Calculated properties

With PBEsol, we obtain for Ba3SeTe2 in Immm a calculated band gap of 1.49 eV. Calculations on Rh3Re in P63/mmc with PBEsol+DMFT yield a calculated band gap of 0.00 eV. With SCAN+rVV10, we obtain for iron(IV) chloride in Cmmm a largest spin moment on one atom of 3.305 μB. With PET-OMat-S (machine-learned potential), we obtain for ZrAg2P2 in P-3m1 a lowest optical phonon at the zone centre (negative if imaginary) of 85.14 cm⁻¹. Calculations on Ga3In4P7 in R3m with PBEsol yield a volume of 23.1 Å³/atom. Calculations on SnAlTiPbO6 in Pm with LAK yield a density of states within about 0.4 eV of the Fermi level of 0.201 states/eV per atom. With HSE06, we obtain for NiPtFe in I4mm (remark: doubtful: it relaxed to a cell whose proportions differ from the given one's by over 8%) a volume of 13.1 Å³/atom. With RPA@r2SCAN, we obtain for SrCa2P2 in P-3m1 an energy of formation of -1.30 eV/atom. Calculations on SnZnCu2S3Se in P1 with AM05 yield an energy of formation of -0.41 eV/atom. Calculations on ZnCaLi2Rb2Se4 in C222 ([010]–[001] shear strain: +1.12%) with PBE0 yield a calculated smallest direct gap of 3.989 eV. With DD-r2SCANH, we obtain for α-zinc diphosphide ([001]–[100] shear strain: +1.5%) a calculated band gap of 2.24 eV. As measured, unstrained ZnP2 (P41212) has a band gap of 2.22 eV (4.2 K, indirect absorption edge). Calculations on PdYAs in P-6m2 with PBEsol yield a lowest optical phonon at the zone centre (negative if imaginary) of 42.95 cm⁻¹, a resistivity from phonons at 300 K (in the basal plane) of 44.57 μΩ cm, a resistivity from phonons at 300 K (along c) of 30.63 μΩ cm, an electron-phonon coupling constant λ of 0.484 and an electrons' mean free path at 300 K of 5.666 nm. With vdW-DF-cx, we obtain for ScRbO2 in P4/nmm an energy of formation of -2.99 eV/atom. With WC, we obtain for InLuO2F2 in Pc a mean electron mass of 0.35 m_e. Calculations on Sn8Au2PdNi in I4/mmm with HSE06 yield a density of states within about 0.4 eV of the Fermi level of 0.364 states/eV per atom, a shear modulus (Hill average) of 7.28 GPa, a Young's modulus (Hill average) of 21.20 GPa, a highest zone-centre vibration of the computed cell of 156.1 cm⁻¹, an energy of mixing from PdAuSn4 and NiAuSn4 in the P4/mmm structure of -2.249 meV/atom and a Poisson's ratio (Hill average) of 0.456. Calculations on Mg2SrSi2O7 in Imm2 with DD-RSH-CAM yield a calculated smallest direct gap of 8.363 eV. Calculations on Zn3MgGe4As8 in P1 with PET-OMat-S (machine-learned potential) yield a transverse speed of sound in a polycrystal of 2.610 km/s and an elastic Debye temperature of 299.0 K. Calculations on Co3IrNb2 in R-3m (fixed Zr2IrCo3 cell) with r2SCAN yield a calculated band gap of 0.00 eV. Calculations on W2ReS5Te in Cm with LAK yield a density of states within about 0.2 eV of the Fermi level of 0.441 states/eV per atom. With PBEsol, we obtain for LaHTe2 in P21/m a lowest optical phonon at the zone centre (negative if imaginary) of -53.77 cm⁻¹. Calculations on Ti in P6/mmm (+2.4% uniaxial strain along [1-100], other dimensions held) with r2SCAN (remark: doubtful: the average over energy may be far from the value at the Fermi level itself, and can even change the other way) yield a density of states within about 0.2 eV of the Fermi level of 0.845 states/eV per atom. Calculations on dihafnium sulfide in P63/mmc with HSE03 yield a calculated band gap of 0.00 eV. With PET-OMat-S (machine-learned potential), we obtain for Ni3PtGe2 in P4mm a bulk modulus of 173 GPa. With r2SCAN, we obtain for Zn3Cd2S2Se3 in Imm2 (+1.5% biaxial (001) strain at constant perpendicular cell length) (remark: without LO-TO splitting) a top optical phonon of 289 cm-1.